We ran PBEsol on AlBiLa2O6 (P4/mmm) and found that its density is 7.276 g/cm³, its mean distance to the nearest neighbour is 2.114 Å, its lattice constant a is 4.157 Å, its lattice constant c is 8.053 Å and its mean distance from the Bi site to its 6 nearest neighbours is 2.139 Å. We ran PBEsol on Rh2Sr3O7 (I4/mmm) and found that its density is 6.256 g/cm³, its mean distance to the nearest neighbour is 2.106 Å, its lattice constant a is 3.885 Å, its lattice constant c is 20.42 Å and its mean distance from the Rh site to its 6 nearest neighbours is 1.966 Å. We ran PBE on Pb6HgZnS8 (P2/m) and found that its density is 6.836 g/cm³, its mean distance to the nearest neighbour is 2.653 Å, its lattice constant a is 7.366 Å, its lattice constant b is 4.296 Å, its lattice constant c is 13.90 Å and its β of the conventional cell is 102.9 °. When NbBiSe4 (P-6m2) is calculated with PBE+D3(BJ), the density is 7.106 g/cm³, the mean distance to the nearest neighbour is 2.754 Å, the lattice constant a is 3.568 Å, the lattice constant c is 13.09 Å and the mean distance from the Bi site to its 6 nearest neighbours is 2.880 Å. When GeZrO4 (Pmmn) is calculated with LDA, the density is 6.174 g/cm³, the mean distance to the nearest neighbour is 1.937 Å, the lattice constant a is 3.371 Å, the lattice constant b is 3.438 Å, the lattice constant c is 10.58 Å and the mean distance from the Ge site to its 8 nearest neighbours is 2.155 Å. When monoclinic Cr3Se4 (C2/m) is calculated with PBE, the density is 5.600 g/cm³, the mean distance to the nearest neighbour is 2.547 Å, the lattice constant a is 13.32 Å, the lattice constant b is 3.672 Å, the lattice constant c is 6.432 Å and the β of the conventional cell is 117.2 °. When it is measured, the density is 5.818 g/cm³ (monoclinic, NiAs-related, X-ray density, X-ray diffraction) and b = 3.607 Å (diffraction, on the paper's own axes). When Nb3TiS8 (C2/m) is calculated with PBE, the density is 3.972 g/cm³, the mean distance to the nearest neighbour is 2.411 Å, the lattice constant a is 12.02 Å, the lattice constant b is 6.718 Å, the lattice constant c is 6.037 Å and the β of the conventional cell is 90.43 °. We ran PBE on rock-salt barium monotelluride (Fm-3m) and found that its density is 4.939 g/cm³, its mean distance to the nearest neighbour is 3.545 Å, its lattice constant a is 7.089 Å and its mean distance from the Ba site to its 6 nearest neighbours is 3.545 Å. In experiments on it, the density is 5.13 g/cm³ (298 K) and a = 6.99 Å (powder, X-ray diffraction). When InAu2Sb3 (Imm2) is calculated with r2SCAN, the density is 8.627 g/cm³, the mean distance to the nearest neighbour is 2.710 Å, the lattice constant a is 4.306 Å, the lattice constant b is 9.837 Å, the lattice constant c is 7.944 Å and the mean distance from the Au site to its 4 nearest neighbours is 2.723 Å. We ran PBE on matlockite-type lanthanum oxide chloride and found that its density is 5.307 g/cm³, its mean distance to the nearest neighbour is 2.661 Å, its lattice constant a is 4.129 Å, its lattice constant c is 6.986 Å and its mean distance from the La site to its 4 nearest neighbours is 2.394 Å. When it is measured, the density is 5.41 g/cm³ and a = 4.119, c = 6.883 Å (298 K). We ran LDA on PtV3 (Pm-3n) and found that its density is 11.01 g/cm³, its mean distance to the nearest neighbour is 2.428 Å, its lattice constant a is 4.717 Å and its mean distance from the Pt site to its 12 nearest neighbours is 2.637 Å. Experimentally, it has a = 4.814 Å (diffraction). We ran PBEsol on Ta4W3 (R3m) and found that its density is 17.54 g/cm³, its mean distance to the nearest neighbour is 2.750 Å, its lattice constant a is 3.023 Å, its lattice constant c is 45.76 Å and its mean distance from the Ta site to its 12 nearest neighbours is 2.929 Å. When BiPb11 (Pmm2) (-0.8% uniaxial strain along [001]) is calculated with PBEsol, the density is 11.60 g/cm³. When 2H-Si0.5Ge0.5 is calculated with r2SCAN, the density is 3.929 g/cm³, the mean distance to the nearest neighbour is 2.396 Å, the lattice constant a is 3.904 Å, the lattice constant c is 6.451 Å and the shortest distance from Si to another atom is 2.396 Å. When rock-salt strontium monoxide (Fm-3m) is calculated with r2SCAN, the density is 5.010 g/cm³, the mean distance to the nearest neighbour is 2.580 Å, the lattice constant a is 5.160 Å and the mean distance from the Sr site to its 6 nearest neighbours is 2.580 Å. Experimentally, it has a density of 5.1 g/cm³ (cubic, 298 K) and a = 5.14 Å. When NdAuPb (P63/mmc) is calculated with PBEsol, the density is 12.26 g/cm³, the mean distance to the nearest neighbour is 3.000 Å, the lattice constant a is 4.897 Å, the lattice constant c is 7.152 Å and the shortest distance from Au to another atom is 2.827 Å. As measured, it has a = 4.764, c = 7.628 Å (CaIn2 type, X-ray powder diffraction). When ordered HfS1.25Te0.25Se0.5 (Cm) is calculated with r2SCAN, the density is 6.404 g/cm³, the mean distance to the nearest neighbour is 2.598 Å, the lattice constant a is 12.93 Å, the lattice constant b is 7.517 Å, the lattice constant c is 7.483 Å and the β of the conventional cell is 124.2 °. When ordered MnRhSb0.5As1.5 (Pm) is calculated with PBE, the density is 8.645 g/cm³, the mean distance to the nearest neighbour is 2.431 Å, the lattice constant a is 6.317 Å, the lattice constant b is 3.582 Å, the lattice constant c is 11.24 Å and the β of the conventional cell is 90.50 °. When RuHfP (P-62m) is calculated with PBEsol, the density is 11.70 g/cm³, the mean distance to the nearest neighbour is 2.516 Å, the lattice constant a is 6.379 Å, the lattice constant c is 3.752 Å and the mean distance from the Hf site to its 15 nearest neighbours is 2.953 Å. Measurements on it find a = 6.414, c = 3.753 Å (powder X-ray diffraction). We ran PBEsol on HfSi2CGe2 (P3m1) and found that its density is 5.729 g/cm³, its mean distance to the nearest neighbour is 2.179 Å, its lattice constant a is 3.773 Å, its lattice constant c is 9.213 Å and its mean distance from the Hf site to its 3 nearest neighbours is 2.212 Å. We ran PBE on SrSbFeMnO6 (R3) and found that its density is 5.700 g/cm³, its mean distance to the nearest neighbour is 2.035 Å, its lattice constant a is 5.565 Å, its lattice constant c is 13.56 Å and its mean distance from the Sb site to its 6 nearest neighbours is 2.336 Å. When ZnMg2O3 (P4/mmm) is calculated with rev-vdW-DF2, the density is 2.892 g/cm³, the mean distance to the nearest neighbour is 1.997 Å, the lattice constant a is 3.994 Å, the lattice constant c is 11.66 Å and the mean distance from the Mg site to its 4 nearest neighbours is 1.997 Å. We ran PBE on La4N2O3 (Pnnm) and found that its density is 6.564 g/cm³, its mean distance to the nearest neighbour is 2.411 Å, its lattice constant a is 5.927 Å, its lattice constant b is 14.56 Å, its lattice constant c is 3.703 Å and its mean distance from the O site to its first shell of neighbours is 2.647 Å. When SbInS2Te (Imm2) is calculated with PBE, the density is 4.127 g/cm³, the mean distance to the nearest neighbour is 2.589 Å, the lattice constant a is 7.808 Å, the lattice constant b is 9.077 Å, the lattice constant c is 9.727 Å and the mean distance from the In site to its 4 nearest neighbours is 2.626 Å. We ran PBEsol on Ag3Ca3As2P (P3) and found that its density is 5.721 g/cm³, its mean distance to the nearest neighbour is 2.765 Å, its lattice constant a is 7.047 Å and its lattice constant c is 8.432 Å. We ran PBE on BaCaZr2O6 (P4/mmm) and found that its density is 5.183 g/cm³, its mean distance to the nearest neighbour is 2.247 Å, its lattice constant a is 4.180 Å, its lattice constant c is 8.357 Å and its shortest distance from Zr to another atom is 2.042 Å. We ran LDA on FeRuSe4 (P2/m) and found that its density is 7.883 g/cm³, its mean distance to the nearest neighbour is 2.344 Å, its lattice constant a is 4.767 Å, its lattice constant b is 3.615 Å, its lattice constant c is 5.779 Å and its β of the conventional cell is 90.07 °. We ran PBEsol on MgScSe2I (P2/m) and found that its density is 4.329 g/cm³, its mean distance to the nearest neighbour is 2.659 Å, its lattice constant a is 4.407 Å, its lattice constant b is 3.856 Å, its lattice constant c is 8.237 Å and its β of the conventional cell is 104.0 °. When AlIn2N3 (I-4m2) is calculated with r2SCAN, the density is 6.037 g/cm³, the mean distance to the nearest neighbour is 2.039 Å, the lattice constant a is 3.371 Å, the lattice constant c is 14.46 Å and the mean distance from the N site to its 4 nearest neighbours is 2.077 Å. We ran PBEsol on TiRh3 (Pm-3m) and found that its density is 10.78 g/cm³, its mean distance to the nearest neighbour is 2.688 Å, its lattice constant a is 3.801 Å and its mean distance from the Rh site to its 12 nearest neighbours is 2.688 Å. Experiment gives it a density of 10.51 g/cm³ and a = 3.845 Å (annealed at 600 to 900 C). We ran PBEsol on Ga3Tl5 (C2/m) and found that its density is 10.28 g/cm³, its mean distance to the nearest neighbour is 3.196 Å, its lattice constant a is 11.30 Å, its lattice constant b is 6.496 Å, its lattice constant c is 6.393 Å and its β of the conventional cell is 122.0 °. When ZrSiC2 (R3m) is calculated with PBEsol, the density is 4.531 g/cm³, the mean distance to the nearest neighbour is 1.969 Å, the lattice constant a is 3.284 Å, the lattice constant c is 16.87 Å and the mean distance from the Zr site to its 4 nearest neighbours is 2.142 Å.